{"formula": "hexagonal AlPd3", "sg": "P6_3/mmc", "xc": "LDA+SOC", "computed band gap [eV]": 0.00}
{"formula": "tetragonal AlAg6Co", "sg": "P4/mmm", "case": "ε_biax = +1.5% in the (001) plane", "xc": "MACE-MPA-0 (machine-learned potential)", "volume [A^3/atom]": 16.9}
{"formula": "rhombohedral HgAg3Se2", "sg": "R32", "xc": "LDA", "D(E) averaged from about 0.2 eV below to about 0.2 eV above EF [states/eV per atom]": 0.155}
{"formula": "trigonal yttrium sesquiselenide (Y2Se3)", "sg": "P-3m1", "case": "[1-100], [0001] shear strain component = +1.5%", "xc": "HISS", "remark": "doubtful", "electron effective mass [m_0]": 0.37}
{"formula": "cubic Ga2In6N", "sg": "Fm-3m", "case": "constrained to the Sc6Ga2N lattice", "xc": "MACE-MPA-0 (machine-learned potential)", "compression modulus [GPa]": 115}
{"formula": "HfIrSi5", "sg": "P4/mmm", "case": "on the lattice of HfIrGa5", "xc": "optB88-vdW", "computed band gap [eV]": 0.00}
{"formula": "orthorhombic AlPtMo", "sg": "Cmmm", "xc": "HSE06", "remark": "without LO-TO splitting", "top zone-centre optical mode [cm-1]": 330}
{"formula": "rhombohedral Y3O", "sg": "R-3c", "xc": "r²SCAN", "length of lattice vector a [Å]": 6.199, "unit-cell edge length c [Å]": 16.84, "volumetric mass density [g/cm3]": 5.028, "avg. NN distance rNN [Å]": 2.450}
{"formula": "rhombohedral Sn7S5SeTe", "sg": "R3m", "case": "constrained to the Pb7S5SeTe lattice", "xc": "r²SCAN", "avg. NN distance rNN [Å]": 2.856, "average Sn-site bond length (6 nearest neighbors) [Å]": 3.056}
{"formula": "tetragonal InNiZrLi", "sg": "P4/nmm", "xc": "PBEsol", "volume [A^3/atom]": 16.5}
{"formula": "tetragonal Ni3Pt4Pd", "sg": "I4/mmm", "xc": "AM05", "D(E) averaged from about 0.2 eV below to about 0.2 eV above EF [states/eV per atom]": 1.576, "spin polarization near the Fermi level [%]": -36.38, "largest local spin magnetic moment μ_spin [μ_B]": 0.753}
{"formula": "tetragonal TiSn2O4", "sg": "P4_2/mbc", "case": "ε_biax = +4.5% in the (001) plane", "xc": "PBEsol", "volume [A^3/atom]": 16.3}
{"formula": "cubic IrV4Nb", "sg": "F-43m", "xc": "PET-OMat-S (machine-learned potential)", "E_form [eV/atom]": -0.13}
{"formula": "monoclinic Y2SrS4", "sg": "P2/m", "xc": "PBEsol", "G_VRH [GPa]": 32.43, "modulus of elasticity (Hill average) [GPa]": 80.30, "Voigt-Reuss-Hill Poisson ratio ν_VRH": 0.238, "aggregate compressional wave velocity VP [km/s]": 5.144, "polycrystalline shear wave velocity [km/s]": 3.016}
{"formula": "CsCaBiBr6", "sg": "P-31c", "xc": "HSE06", "E_form [eV/atom]": -1.62}
{"formula": "cubic CuCoRhW", "sg": "F-43m", "xc": "r²SCAN", "remark": "doubtful", "largest local spin magnetic moment μ_spin [μ_B]": 1.344}
{"formula": "triclinic C22H12N2O2S", "sg": "P-1", "xc": "rVV10", "volume [A^3/atom]": 9.9, "observed": "volume 10.21 Å³/atom (173 K, diffraction)"}
{"formula": "trigonal ordered ZrS0.5Se1.25Te0.25", "sg": "P3m1", "xc": "LDA", "D(E) averaged from about 0.4 eV below to about 0.4 eV above EF [states/eV per atom]": 0.215}
{"formula": "orthorhombic ordered Mg0.5Hg0.5Te", "sg": "Pmn2_1", "case": "[010] axis strained by +1.5%, remaining dimensions unchanged", "xc": "r²SCAN", "harmonic mean of the directional hole effective masses [m_0]": 0.446, "strain energy per atom [meV atom⁻¹]": 1.415, "applied uniaxial stress (σ > 0 for tension) [GPa]": 0.876}
{"formula": "cubic GaCu2Ti", "sg": "Fm-3m", "xc": "LDA", "D(E) averaged from about 0.2 eV below to about 0.2 eV above EF [states/eV per atom]": 0.417, "mean magnitude of the group velocity on the Fermi surface [10⁵ m/s]": 5.011}
{"formula": "cubic GaCu3", "sg": "Fm-3m", "case": "constrained to the Co3Ga lattice", "xc": "PBEsol", "compression modulus [GPa]": 233}
{"formula": "trigonal CeAg2N2", "sg": "P-3m1", "xc": "r2SCAN-L", "computed band gap [eV]": 0.00}
{"formula": "tetragonal NbTiO4", "sg": "I-4m2", "case": "[100], [001] shear strain component = +2.25%", "xc": "r²SCAN", "D(E) averaged from about 0.2 eV below to about 0.2 eV above EF [states/eV per atom]": 0.386, "spin polarization near the Fermi level [%]": 78.08, "largest local spin magnetic moment μ_spin [μ_B]": 0.516, "strain energy per atom [meV atom⁻¹]": -0.189, "τ_shear [GPa]": 0.009}
{"formula": "orthorhombic C6H5I2N", "sg": "P2_12_12_1", "case": "ε_biax = -1% in the (010) plane", "xc": "r2SCAN+D3(BJ)", "maximum first-shell bond length around hydrogen [Å]": 1.084}
{"formula": "rhombohedral ordered Fe3Sn0.5Si0.5", "sg": "R-3m", "xc": "PBEsol", "volume [A^3/atom]": 11.7}
{"formula": "monoclinic TiNaSe4", "sg": "P2_1/c", "xc": "HSE06", "volume [A^3/atom]": 25.2, "observed": "volume 23.86 Å³/atom (diffraction)"}
{"formula": "orthorhombic ordered Mg0.25Cd0.75S0.75Se0.25", "sg": "Fmmm", "xc": "HSE06", "volumetric mass density [g/cm3]": 5.470, "avg. NN distance rNN [Å]": 2.680, "length of lattice vector a [Å]": 7.702, "lattice constant b [Å]": 10.95, "unit-cell edge length c [Å]": 15.45}
{"formula": "tetragonal Sc2Sr2O5", "sg": "P4/mmm", "xc": "MACE-MPA-0+D3(BJ) (machine-learned potential)", "volume [A^3/atom]": 14.5}
{"formula": "tetragonal AgTa4", "sg": "I4/m", "xc": "SevenNet-l3i5 (machine-learned potential)", "remark": "doubtful: it relaxed to a cell whose proportions differ from the given one's by over 8%", "G_VRH [GPa]": 30.26, "modulus of elasticity (Hill average) [GPa]": 85.23, "single-crystal elastic constant C11 [GPa]": 191.9, "single-crystal elastic constant C12 [GPa]": 113.1, "single-crystal elastic constant C13 [GPa]": 151.4, "single-crystal elastic constant C33 [GPa]": 195.4}
{"formula": "tetragonal Al5CoRh4", "sg": "P4/mmm", "xc": "HSE06", "single-crystal elastic constant C13 [GPa]": 127.3, "single-crystal elastic constant C33 [GPa]": 323.2, "single-crystal elastic constant C44 [GPa]": 123.3, "largest local spin magnetic moment μ_spin [μ_B]": 1.375, "Voigt-Reuss-Hill Poisson ratio ν_VRH": 0.249, "aggregate compressional wave velocity VP [km/s]": 6.770}
{"formula": "Ag5Ni4", "sg": "I4/mmm", "xc": "EAM (force field)", "G_VRH [GPa]": 31.38, "modulus of elasticity (Hill average) [GPa]": 85.53, "single-crystal elastic constant C11 [GPa]": 129.4, "single-crystal elastic constant C12 [GPa]": 78.74, "single-crystal elastic constant C13 [GPa]": 99.78, "single-crystal elastic constant C33 [GPa]": 123.6}
{"formula": "rhombohedral Sc2CdS4", "sg": "R-3m", "xc": "PET-MAD-S 1.6+D3(BJ) (machine-learned potential)", "E_form [eV/atom]": -1.81}